Computed values

KTA (KTA) by HSEsol → low-frequency dielectric constant 17.1 [observed: static permittivity 18]
zinc aluminate spinel [Fd-3m] by r²SCAN0 → low-frequency dielectric constant 8.2 [observed: static permittivity 8.5 (ceramic, at 12.3 GHz)]
perovskite potassium cobalt trifluoride by r²SCAN+U, with HSE06's ε∞ → low-frequency dielectric constant 7.1 [observed: static permittivity 7.01 (infrared reflectivity fit)]
orthorhombic bismuth zinc oxyborate [Pba2] by r²SCAN+D4 → low-frequency dielectric constant 19.3 [observed: static permittivity 18.3 (orthorhombic, single crystal, 298 K, component eps33, constant stress)]
α-germanium(II) sulfide by DFT-PBEsol → low-frequency dielectric constant 31.1 [observed: static permittivity 25.1 (along c)]
stibnite antimony(III) sulfide [Pnma] by RPBE (remark: it relaxed far from the starting structure) → low-frequency dielectric constant 36.5 [observed: static permittivity 180 (stibnite, along c, 298 K, eps33, at 1 kHz)]
spinel disodium tungstate by RPBE → low-frequency dielectric constant 7.2 [observed: static permittivity 5.6 (ceramic, microwave frequency)]
orthorhombic germanium monoselenide by HSEsol → low-frequency dielectric constant 23.0
calcite (calcium carbonate) by B3LYP → low-frequency dielectric constant 7.5 [observed: static permittivity 8 (calcite)]
perovskite strontium metagermanate by HSEsol → low-frequency dielectric constant 19.1 [observed: static permittivity 100 (perovskite, approximate, powdered compact, capacitance at 100 kHz, decompressed high-pressure phase, far-IR reflectivity and capacitance)]
rock-salt lead(II) telluride [Fm-3m] by revPBE+D3 → low-frequency dielectric constant 147.0 [observed: static permittivity 400]
hexagonal Cs2W3O9(TeO3) [P63] by DFT-r2SCAN → low-frequency dielectric constant 21.3
ilmenite NiTiO3 [R-3] by r²SCAN+rVV10, with HSE06's ε∞ → low-frequency dielectric constant 18.6 [observed: static permittivity 14.83 (powder, 0 K, capacitance at 1 kHz)]
M-fergusonite samarium orthoniobate by HSEsol → low-frequency dielectric constant 19.0 [observed: static permittivity 18.8 (ceramic, microwave frequency (GHz))]
orthorhombic LaGaO3 [Pnma] by B3LYP → low-frequency dielectric constant 28.2 [observed: static permittivity 26 (low-frequency dielectric measurement)]
NiO [Fm-3m] by DFT-HSE06 → low-frequency dielectric constant 12.2 [observed: static permittivity 11.75 (298 K)]
BaHo2ZnO5 [Pnma] by r²SCAN+D3 → low-frequency dielectric constant 17.9 [observed: static permittivity 17.2 (ceramic, at 9.8 GHz)]
cubic yttrium iron garnet [Ia-3d] by r²SCAN+D3, with HSE06's ε∞ → low-frequency dielectric constant 17.0 [observed: static permittivity 15 (garnet, commercial microwave garnet)]
ordered scheelite-type bismuth iron molybdate by RPBE → low-frequency dielectric constant 43.7
brucite Mg(OH)2 [P-3m1] by HSEsol → low-frequency dielectric constant 7.4 [observed: static permittivity 8.9 (brucite)]
cubic Ca3Al2Si3O12 [Ia-3d] by DFT-r2SCAN → low-frequency dielectric constant 8.6 [observed: static permittivity 8.53 (grossular, 298 K)]
double perovskite strontium yttrium tantalate by DFT-PBE → low-frequency dielectric constant 31.2 [observed: Sr(Y0.5Ta0.5)O3 (alloy, perovskite): static permittivity 28 (ceramic, microwave frequency)]
cubic strontium dinitrate [Pa-3] by HSEsol → low-frequency dielectric constant 5.9 [observed: static permittivity 5.33 (cubic, at 167 kHz)]
thenardite (anhydrous sodium sulfate) [Fddd] by r²SCAN+rVV10 → low-frequency dielectric constant 5.1 [observed: static permittivity 7.9 (298 K)]